Computed values

DFT (r2SCAN) gives orthorhombic CaMg₂CdO₄ in Cmmm (remark: without LO-TO splitting) a highest optical phonon frequency at Γ of 585 cm-1.
DFT (r2SCAN) gives tetragonal LaZn₃Al in I4mm (remark: without LO-TO splitting) a highest optical phonon frequency at Γ of 289 cm-1.
PET-MAD-S 1.6 (machine-learned potential) predicts that AlBAs2 in P-4m2 (remark: without LO-TO splitting) has a highest optical phonon frequency at Γ of 644 cm-1.
MACE-MPA-0+D3(BJ) (machine-learned potential) predicts that trigonal ZrSn₂S₄Se₂ in P3m1 (+3% strain applied along the [112̄0] axis) (remark: without LO-TO splitting) has a highest optical phonon frequency at Γ of 328 cm-1.
rVV10 gives rhombohedral GeBiTe₃ in R3̄ (remark: without LO-TO splitting) a highest optical phonon frequency at Γ of 264 cm-1.
DFT (r2SCAN) predicts that Mg2Y2CuAu3 in I4mm (remark: without LO-TO splitting) has a highest optical phonon frequency at Γ of 239 cm-1.
GFN1-xTB (tight binding) gives trigonal InAl₅P₄As₂ in P3m1 (remark: without LO-TO splitting) a highest optical phonon frequency at Γ of 419 cm-1.
hybrid DFT (HSE06) predicts that BaZrP2 in R-3m (remark: without LO-TO splitting) has a highest optical phonon frequency at Γ of 316 cm-1.
Experiment gives unstrained Ni2SiO4 (Fd-3m) a highest zone-centre phonon of 848 cm⁻¹ (Raman). Hartree-Fock gives cubic nickel orthosilicate (Ni₂SiO₄) in Fd3̄m (biaxially strained by -0.8% in the (110) plane) (remark: without LO-TO splitting) a highest optical phonon frequency at Γ of 917 cm-1.
r2SCAN+D3(BJ) predicts that In3Ga3SSe5 in Cm (+1.5% biaxial strain in the (001) plane, other dimensions held) (remark: without LO-TO splitting) has a highest optical phonon frequency at Γ of 317 cm-1.
DFT (r2SCAN) gives orthorhombic Mg₂CdPt₃Zn₂ in Immm (remark: without LO-TO splitting) a highest optical phonon frequency at Γ of 278 cm-1.
In the lab, WS2 (P63/mmc) shows a highest zone-centre phonon of 438 cm⁻¹ (at 300 K, by infrared reflectance, on a pressed pellet). optB88-vdW gives 3R-tungsten disulfide (-2.4% strain applied along the [11̄00] axis) (remark: without LO-TO splitting) a highest optical phonon frequency at Γ of 429 cm-1.
MACE-MPA-0 (machine-learned potential) predicts that trigonal Ta₂Ti₄C₃N₃ in P3m1 (remark: without LO-TO splitting) has a highest optical phonon frequency at Γ of 703 cm-1.
As measured, Cu3PS4 (Pmn21) has a highest zone-centre phonon of 539 cm⁻¹ (298 K, A' mode, IR and Raman). DFT (r2SCAN) predicts that cubic copper thiophosphate (Cu₃PS₄) in P4̄3m (remark: without LO-TO splitting) has a highest optical phonon frequency at Γ of 435 cm-1.
DFT (r2SCAN) gives orthorhombic RbKCsTiOF₅ in Imm2 (remark: without LO-TO splitting) a highest optical phonon frequency at Γ of 855 cm-1.
hybrid DFT (HSE06) predicts that PtNi2Si4 in R-3m (remark: without LO-TO splitting) has a highest optical phonon frequency at Γ of 389 cm-1.
MACE-MPA-0 (machine-learned potential) gives BaHfP2O8 in P-3m1 (remark: without LO-TO splitting) a highest optical phonon frequency at Γ of 1145 cm-1.
DFT (r2SCAN) gives tetragonal ordered AlSb₀.₅As₀.₅ in P4/mmm (-1.2% strain applied along the [110] axis) (remark: doubtful: the k-mesh, or the interpolation on it, may be too coarse; without LO-TO splitting) a highest optical phonon frequency at Γ of 267 cm-1.
DFT (r2SCAN) predicts that monoclinic tantalum pentoxide (Ta₂O₅) in C2/m (biaxially strained by -1% in the (100) plane) (remark: without LO-TO splitting) has a highest optical phonon frequency at Γ of 1017 cm-1.
SevenNet-0 (machine-learned potential) predicts that Hf2TiRu3Fe3Pb3 in Imm2 (remark: without LO-TO splitting) has a highest optical phonon frequency at Γ of 238 cm-1.
DFT (r2SCAN) predicts that tetragonal HfThF₈ in I4̄m2 (remark: without LO-TO splitting) has a highest optical phonon frequency at Γ of 566 cm-1.
hybrid DFT (HSE06) gives monoclinic ordered Hg₀.₂₅Zn₀.₅Cd₀.₂₅S₀.₂₅Se₀.₇₅ in Cm (biaxially strained by -1.5% in the (001) plane) (remark: without LO-TO splitting) a highest optical phonon frequency at Γ of 275 cm-1.
DFT (PBEsol) predicts that monoclinic CsKAuP in P2₁/m (at a pressure of 4 GPa) (remark: without LO-TO splitting) has a highest optical phonon frequency at Γ of 339 cm-1.
PET-OMAD-S (machine-learned potential) gives MgHg3S2Te2 in Pm (remark: without LO-TO splitting) a highest optical phonon frequency at Γ of 340 cm-1.